Simulation summary

| Compound | Symmetry | Theory | G [GPa] | Modulus of elasticity in tension [GPa] | observed |
|---|---|---|---|---|---|
| α-ZrSi | Pnma | r²SCAN | 99 | 243 | - |
| dicopper trioxide | Fdd2 | r²SCAN+U+rVV10 | 56 | 147 | - |
| C3 Hf4 Mg1 N2 | R-3m | r²SCAN | 167 | 400 | - |
| Ge1 Os1 | P213 | r²SCAN | 72 | 194 | - |
| Ni3 Sc7 Zn2 | C2/m | r²SCAN | 43 | 111 | - |
| Cd4 Mg10 Sn1 Te16 | Pma2 | r²SCAN+rVV10 | 13 | 34 | - |
| Ba1 Ca1 F10 Y2 | I4/mmm | r²SCAN+rVV10 | 37 | 98 | - |
| B2 C1 Pa1 | Cmmm | r²SCAN | 145 | 355 | - |
| delta2-molybdenum mononitride | - | r²SCAN | 238 | 588 | MoN (P63mc): shear modulus = 190 GPa (ultrasonic sound velocities) |
| Te2S | C2 | r²SCAN+rVV10 | 13 | 33 | - |
| CsTaMoSe2S2 | Pmm2 | r²SCAN+rVV10 | 26 | 67 | - |
| potassium neodymium tungstate | I-4 | r²SCAN | 36 | 95 | - |
| Cu1 O2 Ti4 | Cmcm | r²SCAN | 96 | 247 | - |
| F1 Ge1 Li1 O2 | Pnma | r²SCAN+rVV10 | 98 | 243 | - |
| La5 O13 Si3 | P63/m | r²SCAN | 48 | 128 | - |
| Nb1 Rb1 Se2 | P63/mmc | r²SCAN+rVV10 | 41 | 102 | - |